## Mn₂Al₅ intermetallic (P6₃/mmc), (112̄0)-oriented surface
DFT-r2SCAN results
surface energy: 1.52 J/m²

## Cu₃Ag₄ intermetallic (I4/mmm), (001)-oriented surface
DFT-r2SCAN results
adsorption energy of H by r2SCAN: 0.23 eV
adsorption energy of OOH by r2SCAN: 3.666 eV
adsorption energy of H less that of OOH by r2SCAN: -3.43 eV

## Na2SnBi (P4/mmm), element: Na
r2SCAN, with a core hole results
mean Na 1s binding energy with a core hole: 1071.71 eV
range of the Na 1s binding energies over the sites: 0.00 eV

## lanthanum tin sulfide (La₁₂Sn₅S₂₈) (P1), (111)-oriented surface
r2SCAN+rVV10 results
surface energy: 0.71 J/m²

## Cr₈Mo₇SbF₄₈ (R3̄)
r2SCAN+U results
density: 4.22 g/cm³
energy above competing phases: 13 meV/atom

## cubic ZrMo₂O₈ (P2₁3)
DFT-HSE06 results
calculated band gap: 4.83 eV

## BaPb(BO3)2 (R-3)
DFT-HSE06 results
calculated band gap: 3.64 eV

## magnesium aluminum sulfide (Mg₂Al₂S₅) (P3̄m1)
a fit to the RPA's screening (on r2SCAN's bands) results
inverse range of the screening: 1.25 Å⁻¹

## Zr8Ge7MoO32 (I-4)
DFT-r2SCAN results
volume: 10.6 Å³ per atom

## rubidium gadolinium mercury sulfide (RbGdHgS₃) (Cmcm)
r2SCAN+rVV10 results
magnetic moment: 0.00 μB per atom

## Hf₃Fe₈Ga intermetallic (R3m)
DFT-r2SCAN results
volume: 14.0 Å³ per atom

## Sr₂MgAg₂ intermetallic (C2/c)
DFT-r2SCAN results
formation energy: -0.25 eV per atom

## 2H-GaS
r2SCAN+rVV10 results
calculated least direct gap: 2.18 eV
expt.: smallest direct gap = 2.79 eV (powder, diffuse reflectance)

## KSi₂P₃ (C2/c)
HISS results
calculated band gap by HISS: 2.00 eV
calculated excess of the least direct gap over the band gap by HISS: 0.08 eV

## dysprosium ruthenium silicide (DyRu₂Si₂) (I4/mmm)
DFT-r2SCAN results
elongation of the equilibrium shape: 1
flatness of the equilibrium shape: 1.482
share of the equilibrium shape on its main form of face: 41 %
mean surface energy of the equilibrium shape: 2.01 J/m²
formation energy of a 5 nm particle: -0.714 eV per atom
sphericity of the equilibrium shape: 0.93

## lanthanum bismuth antimonide (La₅Bi₂Sb₂) (C2/m)
r2SCAN+rVV10 results
volume: 38.1 Å³ per atom